First-principles data

HSE run on Ba1 Cu1 Sb1(11-20) slab in P63/mmc, 4.5 Å slab finished: calculated smallest direct gap = 1.609 eV
HSE run on La2PdO2 in I4/mmm (remark: doubtful: it includes the strain energy of another functional's geometry) finished: E_f = -2.6 eV/atom
rMS-RPBEl run on Rb2LiAs in Cmcm, (010) surface, 16.4 Å film (remark: doubtful: it includes the strain energy of another functional's geometry) finished: surface formation energy = 0.4 J/m^2
HSE run on Cu4 S3 Tl1 in P4/mmm, neutral S_Tl defect, 32-atom supercell, referenced to the pure elements (remark: doubtful: it includes the strain energy of another functional's geometry) finished: E_f = 2.3 eV
GGA-PBEsol run on Zn6S3SeTe2 in P1, As substituting for S (site 1 of 3), 1 in 6 (remark: doubtful) finished: substitution energy = 1.9 eV
GGA-PBEsol run on Ca1 Cs2 I4 in I4/mmm finished: volume = 49 A^3/atom
r²SCAN run on Ca1 Mn1 O1 S1(100) slab in Cmc21, 5.6 Å slab (remark: not the ground state) finished: max. atomic spin moment ms = 4.016 Bohr magnetons
PET-MAD-S 1.6 (machine-learned potential) run on L12 TiIr3, Sc_Ti defect, substitution level 1/8 finished: substitution energy = 0.4 eV
HSE run on MgYAl, (10-10) film, about 9 Å thick finished: work function Φ = 3.6 eV
PET-OMAD-S (machine-learned potential) run on Pt4 Ru5 in I4/mmm finished: E_f = 0.0 eV/atom
CHGNet 0.3.0 (machine-learned potential) run on Ba1 Fe1 Ni1 O8 P2 in R3 finished: B0 = 57 GPa
HSE run on ordered Sn0.375Ge0.375Si0.25 in Pm, Al_Sn defect (next to 3 Ge and 1 Sn), substitution level 1/12 (remark: doubtful: it includes the strain energy of another functional's geometry) finished: substitution energy = 0.2 eV
PET-OMat-S (machine-learned potential) run on As1 Rh1 Zr1 in P-62m finished: volume = 17 A^3/atom
r²SCAN run on As1 La2 O2 P1 Pt2 in P4mm finished: a = 4.229 Å, unit-cell edge length c = 8.229 Å, ρ_calc = 9.091 g cm⁻³, average nearest-neighbor distance = 2.412 Å, average bond length from Pt to its 4 closest atoms = 2.452 Å
r²SCAN run on CsCl-type VRu, Sn_V defect, substitution level 1/16 finished: substitution energy = 0.3 eV
r²SCAN run on ordered Ga0.75Al0.25P in I212121, Si_P defect (next to 1 Al and 3 Ga), substitution level 1/16 finished: a = 5.447 Å, b-axis lattice constant = 5.448 Å, unit-cell edge length c = 22.06 Å, avg. dopant–NN distance (4 neighbors) = 2.402 Å, volume change per atom = 0.613 %
SevenNet-0 (machine-learned potential) run on Ag1 Al4 Ge2 Y1 in R-3m finished: volume = 20 A^3/atom
MACE-MPA-0 (machine-learned potential) run on ordered ScZrFeSi0.5Ge1.5 in Cm finished: B0 = 121 GPa
GGA-PBEsol run on Rh2 Te1 in P31m finished: electronic DOS in a window of about ±0.4 eV centered on the Fermi energy = 0.677 states/eV per atom
LDA run on Co3 Mo1 Si5(11-20) slab in P3m1, 7.5 Å slab finished: electronic DOS in a window of about ±0.2 eV centered on the Fermi energy = 0.515 states/eV per atom
GGA-PBEsol run on Sr2Cu4AsSb3 in P-4m2, neutral Cu vacancy (site 3 of 3), 30-atom cell finished: electronic DOS in a window of about ±0.4 eV centered on the Fermi energy = 0.329 states/eV per atom
r²SCAN+SOC run on ordered Ga1.5Al1.5N2As in P3m1 finished: electronic DOS in a window of about ±0.4 eV centered on the Fermi energy = 0.089 states/eV per atom
r²SCAN run on SrRuIrSi2 in I-4m2 finished: a = 4.184 Å, unit-cell edge length c = 10.32 Å, ρ_calc = 8.033 g cm⁻³, average nearest-neighbor distance = 2.560 Å, minimum nearest-neighbour distance = 2.376 Å
GW (G0W0@PBEsol) run on distrontium stannate in P42/ncm, S_O defect (site 1 of 3), substitution level 1/16 finished: calculated maximum gap around the Fermi energy = 3.733 eV, calculated energy gap between occupied and unoccupied states = 3.733 eV [measured: undoped Sr2SnO4 (Cmce): optical gap = 4.6 eV (roughly, at an unstated temperature, by optical absorption)]